First-principles data

pseudobrookite cobalt dititanate by Boltzmann equation in r2SCAN+U (remark: without scattering by spins) => ratio of the best direction's lattice thermal conductivity to the worst's at 300 K by the Boltzmann equation in r2SCAN+U 1.12, lattice thermal conductivity in its worst direction at 300 K by the Boltzmann equation in r2SCAN+U 8.32 W/(m K), mean lattice thermal conductivity in r2SCAN+U at 300 K 8.71 W/(m K); vs lab value: thermal conductivity 3.045 W/(m K) (polycrystal, 295 K, transient plane source)